Calculated properties

DFT-r2SCAN gives Be (P63/mmc) (-1.2% uniaxial strain along [0001]) an electronic density of states near the Fermi level (within about 0.2 eV) of 0.059 states/eV per atom, a Drude ħω_p (rms average over x, y and z) of 6.072 eV, an in-plane Drude plasma frequency of 6.528 eV, a ħω_p,c of 5.036 eV, an orientation-averaged ρλ product of 18.12 10⁻¹⁶ Ω m² and a basal-plane resistivity scaling figure of merit (ρ0λ) of 16.08 10⁻¹⁶ Ω m².
DFT-PBEsol predicts that alpha-Ti (P63/mmc) has a basal-plane resistivity scaling figure of merit (ρ0λ) of 12.31 10⁻¹⁶ Ω m² and a c-axis resistivity–mean free path product of 9.811 10⁻¹⁶ Ω m².
DFT-PBEsol gives TiWN (P4/nmm) a bulk modulus B of 257 GPa.
PET-OMat-S (machine-learned potential) gives SnNi3 (P6_3/mmc) an atomic volume of 12.9 A^3/atom. Experiment gives it a volume of 12.89 Å³/atom (diffraction).
DFT-PBE predicts that Si4GeC3 (P-43m) (remark: doubtful) has an electronic density of states near the Fermi level (within about 0.4 eV) of 0.113 states/eV per atom.
PBE+D3(BJ) gives NaCl-type CsF a calculated energy band gap of 5.30 eV. Experiment gives it a band gap of 10.0 eV.
PET-OMAD-S (machine-learned potential) predicts that ilmenite-type LiNbO3 (R-3) has an arithmetic mean of the Voigt and Reuss shear moduli of 36.84 GPa, a VRH-averaged elastic modulus E of 96.47 GPa, an elastic constant C11 of 208.0 GPa, an elastic constant C12 of 106.2 GPa, an elastic constant C13 of 22.28 GPa and an elastic constant C33 of 112.6 GPa. Measurements on LiNbO3 (R3c) find a shear modulus of 68 GPa and a Young's modulus of 170 GPa.
DFT (LDA) gives TiSe2 (Pbcn) an electronic density of states near the Fermi level (within about 0.4 eV) of 0.427 states/eV per atom.
PET-OMAD-S (machine-learned potential) gives WNbC (Pmn2_1) an arithmetic mean of the Voigt and Reuss shear moduli of 128.4 GPa, a VRH-averaged elastic modulus E of 331.2 GPa, a Hill-averaged Poisson ratio of 0.290, a vL (polycrystal) of 5.929 km/s, a polycrystalline shear wave velocity of 3.224 km/s and a Debye temperature from elastic wave velocities of 456.1 K.
vdW-DF-cx predicts that Li2RhGa (F-43m) has an electronic density of states near the Fermi level (within about 0.2 eV) of 0.334 states/eV per atom and a mean Fermi speed of 7.705 10⁵ m/s.
DFT-PBEsol predicts that ordered Ga0.5Al0.5Sb (C222) has an atomic volume of 22.9 A^3/atom.
DFT-PBE predicts that AlB2-type TaB2 (-2.4% axial strain in the [11-20] direction) has an electronic density of states near the Fermi level (within about 0.2 eV) of 0.345 states/eV per atom, a mean Fermi speed of 8.479 10⁵ m/s, an elastic strain energy of 9.218 meV per atom and a uniaxial stress σ (positive in tension) of -12.97 GPa.
SevenNet-l3i5 (machine-learned potential) predicts that Na2BeO2 (I4/mmm) (remark: without LO-TO splitting) has a highest Γ-point phonon frequency of 1479 cm^-1.
PBE0@PBE predicts that SiC (P3m1) (+1.5% biaxial strain in the (0001) plane, other dimensions held) has a calculated direct band gap of 4.020 eV. As measured, unstrained SiC (3C, F-43m) has a smallest direct gap of 6.0 eV (298 K).
EAM (force field) predicts that fluorite-type Al2Au (+1.6% (110) biaxial strain) (remark: without LO-TO splitting) has a highest Γ-point phonon frequency of 232 cm^-1.
LAK predicts that AlB2-type NbB2 (P6/mmm) (P = 2 GPa) has an electronic density of states near the Fermi level (within about 0.2 eV) of 0.336 states/eV per atom and a mean Fermi speed of 8.516 10⁵ m/s.
DFT-PBEsol gives vacancy-ordered double perovskite PbCs2Cl6 a Hill-averaged Poisson ratio of 0.273, a vL (polycrystal) of 2.162 km/s, a polycrystalline shear wave velocity of 1.207 km/s and a Debye temperature from elastic wave velocities of 126.8 K.
DFT-r2SCAN gives Zn2Nb (Fd-3m) an intrinsic resistivity at 300 K of 21.8 μΩ cm.
DFT-r2SCAN predicts that VTiC2 (P4/mmm) has an elastic constant C13 of 130.0 GPa, an elastic constant C33 of 620.7 GPa, an elastic constant C44 of 208.7 GPa, a Drude ħω_p (rms average over x, y and z) of 5.160 eV, an in-plane Drude plasma frequency of 4.819 eV and a ħω_p,c of 5.781 eV.
DFT-PBE gives ordered Mg0.5Zn0.5Se (R3m) an atomic volume of 25.2 A^3/atom.
DFT-r2SCAN predicts that CsCl-type RhIn (Pm-3m) has an electronic density of states near the Fermi level (within about 0.2 eV) of 0.529 states/eV per atom, a mean Fermi speed of 4.242 10⁵ m/s, a Drude ħω_p (rms average over x, y and z) of 5.084 eV and an orientation-averaged ρλ product of 12.87 10⁻¹⁶ Ω m².
DFT-r2SCAN predicts that V (Im-3m) (-1% biaxial strain in the (001) plane) (remark: doubtful) has a ρab (phonon-limited, 300 K) of 28.99 μΩ cm, a c-axis electron-phonon resistivity at 300 K of 29.48 μΩ cm, a λep of 1.868 and an electronic mean free path ℓ at 300 K of 1.387 nm. When unstrained V (Im-3m) is measured, the resistivity is 20.4 μΩ cm (300 K) and the electron–phonon coupling constant is 0.6 (empirical, from tunnelling, Tc and specific heat). When unstrained V (bcc, Im-3m) is measured, the resistivity is 20 μΩ cm (300 K).
DFT-PBEsol predicts that YTi2N (P6_3/mmc) (remark: without LO-TO splitting) has a highest Γ-point phonon frequency of 568 cm^-1.
DFT-r2SCAN predicts that B1 CdS has an atomic volume of 20.2 A^3/atom. In experiments on CdS (F-43m), the volume is 24.81 Å³/atom (diffraction).